hybrid DFT (HSE06) gives 2H-SiC in P63mc a calculated widest DOS gap near the Fermi level E_F of 3.200 eV and a calculated HOMO-LUMO gap of 3.200 eV. In the lab, it shows a band gap of 3.3 eV (2H).
HSE06@PBE predicts that luzonite-type Al0.25Ga0.75As has a calculated widest DOS gap near the Fermi level E_F of 1.611 eV and a calculated HOMO-LUMO gap of 1.611 eV. Measurements on Al0.25Ga0.75As (alloy, F-43m) find a band gap of 1.81 eV (film, 300 K, direct, reflectivity).
hybrid DFT (HSE06) gives BaSr2O3 in P-3m1 a calculated widest DOS gap near the Fermi level E_F of 4.135 eV and a calculated HOMO-LUMO gap of 4.135 eV.
HSE06@PBE predicts that a neutral interstitial H atom in M'-YTaO4 (24-atom cell) has a calculated widest DOS gap near the Fermi level E_F of 4.489 eV, a calculated HOMO-LUMO gap of 1.279 eV, a total magnetization of the cell of 1 μ_B and a largest atomic spin magnetic moment of 0.422 μ_B. In the lab, YTaO4 (P2/c) shows an optical gap of 5.1 eV (at an unstated temperature, from absorption and luminescence, on a powder).